First-principles data

At the r2SCAN level, Mg2GeSiN4 (Pc) shows a volume of 11.2 Å³/atom.

According to r2SCAN, ZrGeTe3 (Pnma) has a volume of 33.6 Å³/atom.

According to HSE06+D3, Tl2SnCl4F2 (I4/mmm) has a volume of 26.8 Å³/atom.

According to r2SCAN, fcc Pb has a volume of 31.2 Å³/atom. Measurements on it find a volume of 30.33 Å³/atom (diffraction).

According to HSE06, Be4TeO7 (F-43m) has a volume of 9.0 Å³/atom. As measured, it has a volume of 9.06 Å³/atom (diffraction).

According to r²SCAN+rVV10, indium bismuth telluride (In2BiTe) (I41/amd) has a volume of 29.8 Å³/atom.

According to r²SCANh, rh-In2O3 has a volume of 12.6 Å³/atom. Measurements on it find a volume of 12.61 Å³/atom (diffraction).

According to r2SCAN, C15 YFe2 (Fd-3m) has a volume of 16.6 Å³/atom.

According to r2SCAN, Ni5Ir3 (Cmmm) has a volume of 12.0 Å³/atom.

At the r²SCAN+rVV10 level, Pb4Sb2Te7 (R-3m) shows a volume of 33.6 Å³/atom.

At the r2SCAN level, strontium tin niobium oxide (Sr4Sn11NbO16) (P1) shows a volume of 18.4 Å³/atom.

According to PBEsol, sodium platinum boride (NaPt3B) (P6/mmm) has a volume of 14.6 Å³/atom. Experiment gives it a volume of 14.67 Å³/atom (diffraction).

According to r²SCAN+rVV10, Zn2SnO4 (P4122) has a volume of 11.5 Å³/atom.

According to r2SCAN, Ta4Nb4Ru intermetallic (C2/m) has a volume of 17.4 Å³/atom.

According to r2SCAN, ZnHfO3 (R-3) has a volume of 11.5 Å³/atom.

According to HSE06, AgBC4N4 (P-43m) has a volume of 19.4 Å³/atom.

According to HSE06, bismuth magnesium tantalum oxide (BiMg7Ta16O48) (Fmmm) has a volume of 11.6 Å³/atom.

According to r2SCAN, AlCrO3 (P21/m) has a volume of 10.7 Å³/atom.

At the r2SCAN level, Rh7Sn intermetallic (Fm-3m) shows a volume of 14.4 Å³/atom.

At the r2SCAN level, HgThN (P21/m) shows a volume of 22.2 Å³/atom.

At the r²SCAN+rVV10 level, Ag4Zn3Al2 intermetallic (P-1) shows a volume of 15.5 Å³/atom.

At the r2SCAN level, lutetium scandium nickel carbide (Lu2ScNiC4) (Immm) shows a volume of 12.0 Å³/atom.

At the r²SCAN+U level, Cu2Ge3O8 (C2/m) shows a volume of 10.3 Å³/atom.

At the r²SCAN+rVV10 level, CoSbTe (P2/m) shows a volume of 20.7 Å³/atom.

At the HSE06 level, zirconium titanium indium nitride (ZrTiInN) (P-3m1) shows a volume of 15.8 Å³/atom.

According to r²SCANh, Cu8In7SbSe8S8 (P1) (non-spin-polarized) has a volume of 22.9 Å³/atom.

At the r2SCAN level, Sc3Rh4Cu (R-3m) shows a volume of 15.4 Å³/atom.

According to r²SCAN+rVV10, Er2(CN2)NBr (Cmmm) has a volume of 15.4 Å³/atom.

According to r2SCAN, double perovskite Ba2MgWO6 has a volume of 13.3 Å³/atom. As measured, it has a volume of 13.35 Å³/atom (diffraction).

At the HSE06+D3 level, Hg2In(BC4N4)3(CN)4 (P3m1) shows a volume of 18.4 Å³/atom.

At the HSE06 level, radium tantalum oxide (Ra2Ta2O7) (Cmcm) shows a volume of 15.3 Å³/atom.

According to r2SCAN, barium ruthenium germanide (BaRu2Ge2) (Fddd) has a volume of 21.6 Å³/atom.